[PBEsol] Ir1 Nb1 O8 Ru2 (Imm2), at 5 GPa: V/N = 10.6 Å^3/atom
[PBEsol] niobium metal (Nb): V/N = 17.4 Å^3/atom [measured: volume = 18.07 Å³/atom (diffraction)]